{"formula": "Hf4CO3", "sg": "Pm-3m, No. 221", "xc": "MS0", "volume [Å^3/atom]": 11.7}
{"formula": "Fe6AlGe", "sg": "P4/mmm, No. 123", "xc": "PBEsol", "volume [Å^3/atom]": 11.6}
{"formula": "MgZrSiO5", "sg": "Cc, No. 9", "xc": "r2SCAN", "volume [Å^3/atom]": 12.3}
{"formula": "Y2Ag2Se3S", "sg": "Cm, No. 8", "case": "8 GPa", "xc": "mBEEF", "volume [Å^3/atom]": 22.4}
{"formula": "BaSrAgAuO4", "sg": "P-1, No. 2", "xc": "PBEsol", "volume [Å^3/atom]": 16.4}
{"formula": "Mg2CdHgS2Se2", "sg": "Pmm2, No. 25", "case": "(010) plane strained biaxially by -1.5%", "xc": "LDA", "volume [Å^3/atom]": 24.4}
{"formula": "HfNb5", "sg": "Cmmm, No. 65", "case": "7.5 GPa", "xc": "PBEsol", "volume [Å^3/atom]": 17.3}
{"formula": "CsNbI6", "sg": "R-3m, No. 166", "xc": "PET-MAD-S 1.6 (machine-learned potential)", "volume [Å^3/atom]": 48.1}
{"formula": "LiLuS2", "sg": "I41/amd, No. 141", "xc": "r2SCAN", "volume [Å^3/atom]": 19.4}
{"formula": "ordered ZrTe0.5S0.5", "sg": "Pmc21, No. 26", "xc": "HSE06", "volume [Å^3/atom]": 22.2}
{"formula": "tetragonal tin monoxide", "case": "-1% uniaxial strain parallel to [110]", "measured": "unstrained SnO (P4/nmm): volume = 17.46 Å³/atom (diffraction)", "xc": "r2SCAN+D3(BJ)", "volume [Å^3/atom]": 17.1}
{"formula": "SrGaB2O6", "sg": "R-3", "case": "-0.5% biaxial strain in the (0001) plane", "xc": "PBEsol", "volume [Å^3/atom]": 11.2}
{"formula": "HfAuAl", "sg": "P63/mmc", "xc": "r2SCAN", "volume [Å^3/atom]": 17.8}
{"formula": "mercury telluride", "sg": "F-43m, No. 216", "case": "(001) plane strained biaxially by -3%", "measured": "unstrained HgTe (F-43m): volume = 33.70 Å³/atom (diffraction)", "xc": "PBEsol", "volume [Å^3/atom]": 33.8}
{"formula": "chalcopyrite CuBSe2", "case": "-3% uniaxial strain parallel to [001]", "xc": "r2SCAN", "volume [Å^3/atom]": 16.8}
{"formula": "MgYScPt2", "sg": "I-4m2", "xc": "PET-OMat-S (machine-learned potential)", "volume [Å^3/atom]": 21.0}
{"formula": "MgSrCu2", "sg": "P63/mmc", "xc": "r2SCAN", "volume [Å^3/atom]": 23.0}
{"formula": "MgHg4S4Se", "sg": "R3m, No. 160", "case": "(0001) plane strained biaxially by -0.8%", "xc": "CHGNet 0.3.0 (machine-learned potential)", "volume [Å^3/atom]": 26.9}
{"formula": "WMo2Re", "sg": "P4/mmm, No. 123", "xc": "PBEsol", "volume [Å^3/atom]": 15.3}
{"formula": "PdIn", "sg": "Pnma", "xc": "PET-MAD-S 1.6 (machine-learned potential)", "volume [Å^3/atom]": 18.2}
{"formula": "SnZrCl6", "sg": "R-3", "xc": "CAM-B3LYP", "volume [Å^3/atom]": 29.7}
{"formula": "LaAgO", "sg": "P4/nmm, No. 129", "xc": "WC", "volume [Å^3/atom]": 20.5}
{"formula": "Hf2Ti2O", "sg": "P4/mmm, No. 123", "case": "-1% uniaxial strain parallel to [110]", "xc": "rSCAN", "volume [Å^3/atom]": 15.9}
{"formula": "B5N4P", "sg": "I-4", "case": "+0.8% uniaxial strain along [001]", "xc": "PET-OMat-S (machine-learned potential)", "volume [Å^3/atom]": 7.1}
{"formula": "Zr2HfNbSe8", "sg": "C2/m, No. 12", "case": "(100) plane strained biaxially by +2%", "xc": "optPBE-vdW", "volume [Å^3/atom]": 26.2}
{"formula": "ReIr5", "sg": "Cmmm", "case": "+1.5% biaxial strain in the (001) plane", "xc": "LDA", "volume [Å^3/atom]": 14.1}
{"formula": "Al2BP2As", "sg": "I-4m2", "case": "-2.4% biaxial strain in the (001) plane", "xc": "PBEsol", "volume [Å^3/atom]": 17.4}
{"formula": "Mo3S3Se2Te", "sg": "P3m1, No. 156", "case": "-0.8% uniaxial strain parallel to [1-100]", "xc": "PET-OMAD-S+D3(BJ) (machine-learned potential)", "volume [Å^3/atom]": 17.9}
{"formula": "CaAl4", "sg": "I4/mmm, No. 139", "xc": "MS1", "volume [Å^3/atom]": 21.4}
{"formula": "In2Te5", "sg": "I4/m", "measured": "In2Te5 (C2/c): volume = 35.19 Å³/atom (diffraction)", "xc": "r2SCAN", "volume [Å^3/atom]": 36.1}
{"formula": "K2GaF5", "sg": "P4/mmm, No. 123", "xc": "optB88-vdW", "volume [Å^3/atom]": 17.2}
{"formula": "Mg2CdZnTe4", "sg": "P-4m2, No. 115", "xc": "rMS-RPBEl", "volume [Å^3/atom]": 33.7}